DFT results

| formula | space group | system | method | result | measured |
|---|---|---|---|---|---|
| HgCl2 | Pnma, #62 | - | HSE | lattice constant a 13.311 Å; lattice constant b 6.393 Å; lattice constant c 4.505 Å | a = 12.735, b = 5.963, c = 4.325 Å (diffraction, on the paper's own axes) |
| portlandite Ca(OH)2 | - | - | GGA-PBEsol | lattice constant a 3.561 Å; lattice constant c 4.766 Å | a = 3.594, c = 4.91 Å (293 K, powder X-ray diffraction) |
| rhombohedral perovskite PrAlO3 | - | - | PBE+D3 | lattice constant a 5.365 Å; lattice constant c 12.997 Å | a = 5.334, c = 12.97 Å (rhombohedral, hexagonal cell) |
| GdAs | Fm-3m, #225 | - | vdW-DF3-opt2 | lattice constant a 5.850 Å | a = 5.86 Å (NaCl structure) |
| Pb4Ga4GeS12 | P-421c, #114 | - | GGA-PBE | lattice constant a 12.959 Å; lattice constant c 6.284 Å | a = 12.673, c = 6.128 Å (tetragonal) |
| rock-salt EuTe | Fm-3m, #225 | - | BEEF-vdW | lattice constant a 6.658 Å | a = 6.585 Å (rock salt) |
| Ba(IO3)2·H2O | C2/c, #15 | - | r²SCAN+rVV10 | lattice constant a 13.070 Å; lattice constant b 7.885 Å; lattice constant c 8.992 Å; cell angle β 131.30 degrees | b = 7.981 Å (single crystal, 295 K, single-crystal X-ray diffraction, on the paper's own axes) |
| pyrite-type RuO2 | - | - | LAK | lattice constant a 4.928 Å | a = 4.859 Å (time-of-flight neutron powder diffraction) |
| gahnite (ZnAl2O4) | - | - | RPBE | lattice constant a 8.243 Å | a = 8.1 Å (H1_1 (spinel type), diffraction) |
| rock-salt SmTe | - | 4f electrons in the valence | RPBE | lattice constant a 6.615 Å | a = 6.594 Å (cubic) |
| ScNi2 | Fd-3m | - | GGA-PBEsol | lattice constant a 6.814 Å | a = 6.906 Å (diffraction) |
| Rb3Nb2AsSe11 | Cc | - | GGA-PBEsol | lattice constant a 14.943 Å; lattice constant b 13.362 Å; lattice constant c 9.892 Å; cell angle β 98.65 degrees | - |